## δ′-niobium nitride (space group P6_3/mmc)
PBE results
atomic volume: 11 Å³ per atom
expt.: volume 10.55 Å³/atom (diffraction)

## Janus SnSSe, free-standing 2D crystal, 1 monolayer
PBE results
calculated band gap: 0.9 eV
expt.: SnSSe (alloy, P-3m1): band gap 1.59 eV (nanostructure, diffuse reflectance)

## (110)-oriented zinc-blende titanium carbide surface, 8.3 Å thick film
PBE results
ionisation energy: 3.0 eV

## argutite (germanium dioxide), (100) surface plane, 4.4 Å thick film
PBEsol+D3(BJ) results
ionisation energy: 8.4 eV

## niobium carbide (NbC), (110)-oriented film, thickness ~13 Å, Ti replacing the outermost Nb atoms
PBEsol results
nearest-neighbor distance averaged over all atoms: 2.142 Å
thickness excluding van der Waals radii: 10.83 Å
shortest interatomic distance between a substituted site and the remainder of the film: 2.038 Å

## silver (Ag) (space group R-3m), (10-11) surface plane, 9.8 Å thick film
LDA results
DOS within ~0.2 eV of E_F: 0.280 states/eV per atom

## InAlCTe (space group R3m)
PBE+D4 results
DOS within ~0.2 eV of E_F: 0.270 states/eV per atom
Fermi-surface average of v_F: 7.360 10⁵ m/s

## Mg2AlB6 (space group Cmmm)
PET-OMAD-S (machine-learned potential) results
atomic volume: 9 Å³ per atom

## ordered HfNCl0.5Br0.5 (space group R3m)
PBE+D3(BJ) results
unit-cell edge length a: 3.582 Å
length of lattice vector c: 28.38 Å
density: 7.903 g cm⁻³
nearest-neighbor distance averaged over all atoms: 2.343 Å
average interlayer spacing: 9.460 Å

## ordered Na5InSe3.5S0.5 (space group Pm)
MACE-MPA-0 (machine-learned potential) results
formation enthalpy: -1.0 eV atom⁻¹

## BN, C substituting for N in a sheet, 1 in 16
PBE results
unit-cell edge length a: 2.525 Å
thickness excluding van der Waals radii: 0.000 Å
mean distance between the dopant and its 3 nearest neighbours: 1.514 Å
ΔA_atom/A_atom: 0.980 %

## BiSbSe2Te (space group R3m)
r2SCAN+D3(BJ) results
calculated smallest direct gap: 0.781 eV
expt.: BiSbSe2Te (alloy, R-3m): band gap 0.26 eV (5 K, onset of infrared transmittance)

## Y3C2I (space group P-3m1), neutral Y vacancy (6-fold site), 24-atom cell
r2SCAN results
total spin moment per cell: 3.001 μ_B
maximum local spin moment: 0.344 μ_B

## (11-20)-oriented SnZnSeTe surface (space group R3m), 6.1 Å thick film
PBEsol results
ionisation energy: 4.6 eV

## NbMoO4, free-standing 2D crystal
PBEsol results
remark: doubtful
DOS within ~0.4 eV of E_F: 0.310 states/eV per atom

## (11-20)-oriented Ni2AsBi surface (space group P-6m2), 5.7 Å thick film
PBEsol results
surface energy σ: 1.0 J m⁻²

## VSe (space group P63/mmc), (11-20) surface, 7.3 Å film
r2SCAN+rVV10 results
remark: not the ground state
total magnetic moment per atom: 1.4 μB per atom

## lutetium fluoride (LuF3) (space group P-3m1), (10-10) surface plane, 10.1 Å thick film
PBEsol results
calculated band gap: 6.3 eV

## Ag3CrO4Br (space group P4/nmm)
PET-MAD-S 1.6 (machine-learned potential) results
G_Hill: 9.25 GPa
Hill-averaged Young's modulus: 26.35 GPa
C11: 80.61 GPa
C12: 48.99 GPa
C13: 47.37 GPa
C33: 77.08 GPa

## (010)-oriented orthorhombic platinum silicide surface (space group Pnma), 10.8 Å thick film
AM05 results
remark: doubtful: it includes the strain energy of another functional's geometry
surface energy σ: 1.7 J m⁻²

## LiNbO3-type magnesium titanate
PBEsol results
calculated band gap: 3.4 eV
expt.: MgTiO3 (geikielite, R-3): band gap 3.7 eV

## (001)-oriented B20 nickel monosilicide surface, 6.8 Å thick film
PW91 results
remark: doubtful: it includes the strain energy of another functional's geometry
surface energy σ: 1.0 J m⁻²

## ZnGeN2 (space group R3m), (11-20) surface, 6.4 Å film
LDA results
E_vac − E_CBM: 5.2 eV

## In6Ga6TeS2Se9 (space group P31m)
PBE+D3 results
remark: doubtful: it includes the strain energy of another functional's geometry
formation enthalpy: -0.5 eV atom⁻¹